Computed values

Calculations on wurtzite SiGe (space group #186) ((0001) in-plane biaxial strain of +2%) with DFT-PBEsol yield a lowest optical phonon at the zone centre (negative if imaginary) of 57.09 cm⁻¹. With PET-MAD-S 1.6 (machine-learned potential), we obtain for a two-dimensional (2D) nanosheet of titanium ditelluride a lowest optical phonon at the zone centre (negative if imaginary) of 91.40 cm⁻¹. Calculations on rutile SnO2 (space group P42/mnm) (+1.5% uniaxial strain along [001]) with DFT (LDA) yield a lowest optical phonon at the zone centre (negative if imaginary) of 64.98 cm⁻¹. With MACE-MPA-0 (machine-learned potential), we obtain for ZrSnH$_{4}$ (space group #166) a lowest optical phonon at the zone centre (negative if imaginary) of 61.53 cm⁻¹. Calculations on In$_{5}$PAs$_{4}$ (space group #82) ((001) in-plane biaxial strain of -1%) with DFT-PBEsol yield a lowest optical phonon at the zone centre (negative if imaginary) of 58.42 cm⁻¹. With DFT-PBE, we obtain for MgZnBr$_{4}$ (space group #65) a lowest optical phonon at the zone centre (negative if imaginary) of -49.37 cm⁻¹ and a mean electronic relative permittivity of 4.066. Calculations on Sc$_{2}$ZrNbAg$_{4}$ (space group #25) with PET-OMat-S (machine-learned potential) yield a lowest optical phonon at the zone centre (negative if imaginary) of 45.64 cm⁻¹. Calculations on alpha-Zr (space group P63/mmc) (-3.6% biaxial strain in the (0001) plane, other dimensions held) with DFT-PBEsol yield a lowest optical phonon at the zone centre (negative if imaginary) of 47.40 cm⁻¹. Calculations on hexagonal gadolinium oxide with DFT-PBE yield a lowest optical phonon at the zone centre (negative if imaginary) of 97.57 cm⁻¹. Calculations on 4H-silicon carbide (starting from the P63mc structure) with DFT-PBE yield a lowest optical phonon at the zone centre (negative if imaginary) of 190.9 cm⁻¹, a mean electronic relative permittivity of 7.125, a long-wavelength refractive index (mean over directions) of 2.669 and a birefringence (extraordinary less ordinary index) of 0.055. When it is measured, the electronic permittivity is 6.78 (4-layer polytype, along c, fit to measured refractive indices) and the refractive index is 2.7 (4H). When SiC (4-layer polytype, P63mc) is measured, the size of the birefringence is 0.0543 (doped, at 584 nm, interference fringes in a prism). With DFT-PBEsol, we obtain for sodium molybdate (space group #227) ((001) in-plane biaxial strain of +2%) a lowest optical phonon at the zone centre (negative if imaginary) of 100.3 cm⁻¹, a mean electronic relative permittivity of 2.904, a long-wavelength refractive index (mean over directions) of 1.704 and a birefringence (extraordinary less ordinary index) of -0.012. In the lab, unstrained Na2MoO4 (Fd-3m) shows a refractive index of 1.714. Calculations on NbMn$_{2}$Al (space group #225) (at the lattice parameters of VMn$_{2}$Al) with DFT-PBEsol yield a lowest optical phonon at the zone centre (negative if imaginary) of 277.5 cm⁻¹. Calculations on Li$_{2}$GeMoO$_{6}$ (space group #148) (shear strain of +1.5% between the [11-20] and [1-100] directions) with DFT-PBEsol yield a lowest optical phonon at the zone centre (negative if imaginary) of 110.0 cm⁻¹, a mean electronic relative permittivity of 6.181 and a long-wavelength refractive index (mean over directions) of 2.486. With PET-OMAD-S (machine-learned potential), we obtain for aluminum diboride (space group #191) a lowest optical phonon at the zone centre (negative if imaginary) of 291.2 cm⁻¹. Calculations on Sc$_{2}$InN$_{3}$ (space group #123) ([001] axis strained by +4.5%, remaining dimensions unchanged) with DFT-PBEsol yield a lowest optical phonon at the zone centre (negative if imaginary) of 86.81 cm⁻¹. With MACE-MPA-0 (machine-learned potential), we obtain for Mg$_{2}$ScAl$_{3}$O$_{8}$ (space group #166) a lowest optical phonon at the zone centre (negative if imaginary) of 181.8 cm⁻¹. Calculations on ordered GaTe0.25Se0.25S0.5 (space group P3m1) with SevenNet-l3i5+D3(BJ) (machine-learned potential) yield a lowest optical phonon at the zone centre (negative if imaginary) of 13.92 cm⁻¹. With DFT-r2SCAN, we obtain for In$_{3}$PAs$_{2}$ (space group #25) ((001) in-plane biaxial strain of +1%) a lowest optical phonon at the zone centre (negative if imaginary) of 43.65 cm⁻¹. With PET-OMAD-S (machine-learned potential), we obtain for Mg$_{2}$CdWTe$_{6}$ (space group #87) a lowest optical phonon at the zone centre (negative if imaginary) of -107.6 cm⁻¹. Calculations on WMo (space group #65) with DFT-PBE yield a lowest optical phonon at the zone centre (negative if imaginary) of 138.4 cm⁻¹. Calculations on Mg$_{6}$Zn$_{2}$GaN (space group #123) with DFT-r2SCAN yield a lowest optical phonon at the zone centre (negative if imaginary) of -134.7 cm⁻¹. With MACE-MPA-0 (machine-learned potential), we obtain for a sheet of PbSe a lowest optical phonon at the zone centre (negative if imaginary) of 32.39 cm⁻¹. With PBEsol+U, we obtain for Cu$_{3}$In$_{2}$GaO$_{6}$ (space group #164) a lowest optical phonon at the zone centre (negative if imaginary) of 25.87 cm⁻¹. With SevenNet-l3i5 (machine-learned potential), we obtain for PdNi$_{3}$Ge$_{2}$Si$_{2}$ (space group #6) a lowest optical phonon at the zone centre (negative if imaginary) of 90.86 cm⁻¹. Calculations on WFeCo$_{2}$P$_{2}$ (space group #26) with MACE-MPA-0 (machine-learned potential) yield a lowest optical phonon at the zone centre (negative if imaginary) of 98.54 cm⁻¹. With SevenNet-0 (machine-learned potential), we obtain for VTaSi$_{4}$ (space group #12) a lowest optical phonon at the zone centre (negative if imaginary) of 120.8 cm⁻¹. Calculations on GaInAsSb (space group #160) with DFT-PBEsol yield a lowest optical phonon at the zone centre (negative if imaginary) of 41.77 cm⁻¹. Calculations on NiGeS$_{2}$ (space group #164) with MACE-MPA-0 (machine-learned potential) yield a lowest optical phonon at the zone centre (negative if imaginary) of 51.24 cm⁻¹. With PW91, we obtain for InAlP2 (space group P-4m2) (+1.6% biaxial strain in the (001) plane, other dimensions held) a lowest optical phonon at the zone centre (negative if imaginary) of 103.6 cm⁻¹. Calculations on CdGeNSb (space group #156) with DFT-PBEsol yield a lowest optical phonon at the zone centre (negative if imaginary) of 57.59 cm⁻¹. With MACE-MPA-0 (machine-learned potential), we obtain for a two-dimensional (2D) nanosheet of InBiPBr (both in-plane lattice constants changed by +4%) a lowest optical phonon at the zone centre (negative if imaginary) of 45.64 cm⁻¹. With PET-OMAD-S (machine-learned potential), we obtain for In$_{3}$GaN$_{3}$As (space group #156) (shear strain of +3% between the [0001] and [11-20] directions) a lowest optical phonon at the zone centre (negative if imaginary) of 41.28 cm⁻¹.